Computed values

* triclinic Zn<sub>2</sub>SiGePAs<sub>3</sub> (No. 1): MS0 (remark: doubtful: it includes the strain energy of another functional's geometry) energy of formation -0.20 eV per atom
* cubic SrYIr<sub>4</sub> (No. 216): DFT-LDA (remark: doubtful: it includes the strain energy of another functional's geometry) energy of formation -0.52 eV per atom
* CaLaCu2As2 (P-3m1): HSE06 hybrid DFT energy of formation -1.02 eV per atom
* MgSc2ZrN4 (I-42m): DFT-LDA energy of formation -1.75 eV per atom
* orthorhombic ScOBr (scandium oxybromide) (No. 74): HSE06+D3(BJ) energy of formation -2.96 eV per atom
* hexagonal AgTlTe (No. 187): HSE06 hybrid DFT (remark: doubtful: it includes the strain energy of another functional's geometry) energy of formation -0.27 eV per atom [expt.: AgTlTe (Pnma): formation enthalpy = -64 kJ/mol, or -0.22 eV per atom (at 298 K, by electromotive force measurements)]
* Mo2Zn2C (P63/mmc): BEEF-vdW energy of formation 0.04 eV per atom
* tetragonal BeZnGe<sub>2</sub>As<sub>4</sub> (No. 121): DFT (PBEsol) energy of formation -0.13 eV per atom
* monoclinic Zr<sub>3</sub>S<sub>2</sub>Se<sub>2</sub>Te<sub>2</sub> (No. 12): r2SCAN+D3(BJ) energy of formation -1.49 eV per atom
* orthorhombic ZrTi<sub>2</sub>Co<sub>6</sub>Ge<sub>3</sub> (No. 71): r2SCAN+rVV10 energy of formation -0.51 eV per atom
* Pb3SeO4I2 (Amm2): r2SCAN+rVV10 energy of formation -1.09 eV per atom
* tetragonal NbCu<sub>2</sub> (No. 139): rSCAN (remark: doubtful: it includes the strain energy of another functional's geometry) energy of formation 0.07 eV per atom
* orthorhombic In<sub>2</sub>Ga<sub>4</sub>AlSb<sub>7</sub> (No. 44): BEEF-vdW (remark: doubtful: it includes the strain energy of another functional's geometry) energy of formation -0.12 eV per atom
* tetragonal LaYV<sub>2</sub>O<sub>8</sub> (No. 82): SOGGA energy of formation -3.02 eV per atom
* orthorhombic Ba<sub>3</sub>CdO<sub>4</sub> (No. 65): MACE-MPA-0 (machine-learned potential) energy of formation -2.17 eV per atom
* monoclinic Tl<sub>2</sub>HfBr<sub>2</sub>I<sub>4</sub> (No. 12): r2SCAN meta-GGA energy of formation -1.23 eV per atom
* orthorhombic Li<sub>5</sub>Ag<sub>3</sub> (No. 65): DFT (PBEsol) energy of formation -0.16 eV per atom
* tetragonal TiRuNi<sub>2</sub> (No. 123): DFT (PBEsol) energy of formation -0.38 eV per atom
* trigonal Co<sub>2</sub>Al<sub>2</sub>Ge (No. 164): DFT-LDA energy of formation -0.51 eV per atom
* tetragonal Al<sub>3</sub>BP<sub>4</sub> (No. 115): DFT-LDA energy of formation -0.38 eV per atom
* MgTa2O6 (Imm2): MACE-MPA-0 (machine-learned potential) energy of formation -2.98 eV per atom
* Li7AgO4 (P-43m): HSE06 hybrid DFT (remark: doubtful: it includes the strain energy of another functional's geometry) energy of formation -1.57 eV per atom
* orthorhombic CsLi<sub>2</sub>Bi (No. 59): SevenNet-0 (machine-learned potential) energy of formation -0.46 eV per atom
* tetragonal BaAu<sub>2</sub>O<sub>4</sub> (No. 88): SevenNet-l3i5 (machine-learned potential) energy of formation -1.05 eV per atom
* cubic IrPt<sub>3</sub>Sn<sub>8</sub> (No. 221): r2SCAN meta-GGA energy of formation -0.42 eV per atom
* NiAgC4N4 (Cmcm): rVV10 energy of formation 0.44 eV per atom
* monoclinic Hf<sub>2</sub>ZrTe<sub>5</sub>Se (No. 8): DFT-LDA (remark: doubtful: it includes the strain energy of another functional's geometry) energy of formation -0.90 eV per atom
* PtSb2 (Fm-3m): HSE06 hybrid DFT energy of formation -0.34 eV per atom [expt.: PtSb2 (Pa-3): formation enthalpy = -161 kJ/mol (at 298 K, by direct synthesis calorimetry)]
* Ba2In2O5 (C2/m): SevenNet-l3i5 (machine-learned potential) energy of formation -2.00 eV per atom
* tetragonal ZrAl<sub>2</sub>Ge (No. 139): MS-PBEl energy of formation -0.50 eV per atom
* monoclinic SrCaSc<sub>2</sub>As<sub>2</sub>O<sub>2</sub> (No. 6): DFT (PBEsol) (remark: doubtful: it relaxed to a cell whose proportions differ from the given one's by over 8%) energy of formation -2.14 eV per atom
* BeCd4Se5 (I-4): DFT (PBEsol) energy of formation -0.60 eV per atom